{"compound": "TaPd2", "space_group": "I4/mmm", "system": "(001) surface, 12.5 Å film", "method": "optPBE-vdW", "density of states within about 0.2 eV of the Fermi level [states/eV per atom]": 0.727}
{"compound": "Heusler NbCo2Al", "space_group": "Fm-3m", "system": "neutral Al-on-Nb antisite, 32-atom cell", "method": "PBEsol+DMFT", "largest lasting moment of a d shell in the paramagnet [μB]": 0.567, "largest instantaneous moment of a d shell [μB]": 1.705}
{"compound": "Cd3O2S(010) surface", "space_group": "Cc", "system": "17.0 Å slab", "method": "DFT (PBEsol)", "surface energy [J/m²]": 0.56}
{"compound": "La3AuZn2", "system": "(110) thin film, ~8 Å thick, outermost Au replaced by Cu", "method": "HSE12s+SOC", "calculated band gap [eV]": 0.00}
{"compound": "NbVO4", "space_group": "Cmcm", "method": "SevenNet-0 (machine-learned potential)", "elastic Debye temperature [K]": 359.7}
{"compound": "Ge3C2(110) surface", "space_group": "Imm2", "system": "11.4 Å slab", "method": "r2SCAN meta-GGA", "mean distance to the nearest neighbour [Å]": 2.021, "distance between the film's outermost nuclei [Å]": 11.53, "shortest distance between two atoms [Å]": 1.909}
{"compound": "BaI4", "space_group": "P-1", "method": "HSE06 hybrid DFT", "remark": "doubtful: it includes the strain energy of another functional's geometry", "formation energy [eV per atom]": -1.30}
{"compound": "WRuNiSi3", "space_group": "R3m", "system": "(11-20) surface, 7.8 Å film", "method": "BEEF-vdW", "work function [eV]": 4.97}
{"compound": "permingeatite (Cu3SbSe4)", "system": "Ag substituting for Cu (Ag_Cu) (site 1 of 2), 1 in every 12 substituted", "method": "DFT (PBEsol)", "density of states within about 0.4 eV of the Fermi level [states/eV per atom]": 0.391}
{"compound": "Ti2NbSn", "space_group": "Fm-3m", "method": "r2SCAN meta-GGA", "density of states within about 0.4 eV of the Fermi level [states/eV per atom]": 0.725}
{"compound": "Ga2Al2AsSb3", "space_group": "Pmm2", "system": "neutral Sb on the As site (Sb_As), relative to the pure elements, supercell of 32 atoms", "method": "r2SCAN meta-GGA", "formation energy [eV]": 0.49}
{"compound": "Zr2Ta2MoC5", "space_group": "C2/m", "method": "HSE03", "density of states within about 0.4 eV of the Fermi level [states/eV per atom]": 0.240}
{"compound": "Ag2HfCl6", "system": "two-dimensional crystal", "method": "BEEF-vdW", "ionization energy [eV]": 7.22}
{"compound": "Ag8Sb", "space_group": "I4/mmm", "method": "MACE-MPA-0 (machine-learned potential)", "remark": "without LO-TO splitting", "highest zone-center phonon [cm⁻¹]": 126}
{"compound": "Pd3Bi", "space_group": "Pmma", "method": "r2SCAN meta-GGA", "formation energy [eV per atom]": -0.24}
{"compound": "NbAu(100) surface", "space_group": "Cmme", "system": "7.2 Å slab", "method": "DFT (PBEsol)", "calculated band gap [eV]": 0.00}
{"compound": "Mg7ZnSeTe7", "space_group": "Pmm2", "method": "HSE06 hybrid DFT", "density [g/cm³]": 3.898, "mean distance to the nearest neighbour [Å]": 2.713, "lattice constant a [Å]": 4.493, "lattice constant b [Å]": 8.999, "lattice constant c [Å]": 12.72, "mean distance from Mg to its 4 nearest neighbours [Å]": 2.763}
{"compound": "NiSi2P3", "space_group": "Imm2", "system": "(100) surface, 3.5 Å film", "method": "r2SCAN meta-GGA", "mean distance to the nearest neighbour [Å]": 2.214, "distance between the film's outermost nuclei [Å]": 3.114, "shortest distance between two atoms [Å]": 2.180}
{"compound": "NiAs-type TiSe", "system": "Ag substituting for Ti (Ag_Ti), 1 in every 18 substituted", "method": "HSE06 hybrid DFT", "density of states within about 0.4 eV of the Fermi level [states/eV per atom]": 0.464}
{"compound": "Li2CdSiTe2Se2", "space_group": "C2", "method": "SCAN", "energy of mixing from Li2CdSiSe4 and Li2CdSiTe4 in the I-42m structure [meV/atom]": 5.086}
{"compound": "Ga5Al2PAs6", "space_group": "I-4m2", "system": "neutral P interstitial, 28-atom cell", "method": "HSE06 hybrid DFT", "calculated widest gap near the Fermi level [eV]": 0.993, "calculated gap between filled and empty levels [eV]": 0.000}
{"compound": "Ta3Cr5N4", "space_group": "P4mm", "system": "Mo substituting for Cr (Mo_Cr) (site 5 of 5), doped with 10% molybdenum", "method": "PBEsol+DMFT", "largest lasting moment of a d shell in the paramagnet [μB]": 2.382, "largest instantaneous moment of a d shell [μB]": 2.867}
{"compound": "Co4Pt3Pd", "space_group": "P4/mmm", "system": "Ga substituting for Co (Ga_Co) (next to 4 Co, 4 Pd and 4 Pt), doped with 12.5% gallium", "method": "r2SCAN meta-GGA", "density of states within about 0.4 eV of the Fermi level [states/eV per atom]": 0.742, "spin polarisation near the Fermi level [%]": -60.78, "net spin moment of the cell [μB]": 16.75, "largest spin moment on one atom [μB]": 2.188}
{"compound": "MgGa3", "space_group": "Pm-3m", "method": "DFT (PBEsol)", "remark": "doubtful", "density of states within about 0.4 eV of the Fermi level [states/eV per atom]": 0.412}
{"compound": "LaTlI", "space_group": "P-3m1", "method": "EV93", "hole mass (harmonic mean over directions) [m_e]": 0.577}
{"compound": "Ti6Ru5Ir(001) surface", "space_group": "Immm", "system": "19.4 Å slab", "method": "HISS", "work function [eV]": 4.61}
{"compound": "Ba2SrZn(110) surface", "space_group": "P4mm", "system": "8.5 Å slab", "method": "vdW-DF2", "remark": "doubtful: it includes the strain energy of another functional's geometry", "surface energy [J/m²]": 0.32}
{"compound": "Ga3AlP3Sb", "space_group": "P3m1", "system": "Ni substituting for Al (Ni_Al) (next to 3 P and 1 Sb), 1 in every 6 substituted", "method": "optPBE-vdW", "remark": "doubtful: the moment doesn't fit the electron count, so bands are partly filled on this k-mesh", "calculated gap between filled and empty levels [eV]": 0.000}
{"compound": "Ta2TiSi2C5", "space_group": "P3m1", "system": "B substituting for C (B_C) (next to 4 Si), 1 in every 15 substituted", "method": "DFT (PBEsol)", "substitution energy [eV]": 0.70}
{"compound": "ScAgZn2", "space_group": "Fm-3m", "system": "Hf substituting for Sc (Hf_Sc), 1 in every 8 substituted", "method": "optB88-vdW", "density of states within about 0.4 eV of the Fermi level [states/eV per atom]": 0.383}
{"compound": "NbCo2Ga", "space_group": "Fm-3m", "method": "CHGNet 0.3.0 (machine-learned potential)", "volume [Å³ per atom]": 13.2, "observed": "volume = 13.17 Å³/atom (diffraction)"}
{"compound": "Mn2FeGe(110) surface", "space_group": "F-43m", "system": "8.0 Å slab", "method": "DFT (PBEsol)", "remark": "doubtful", "magnetic moment [μB per atom]": 0.82}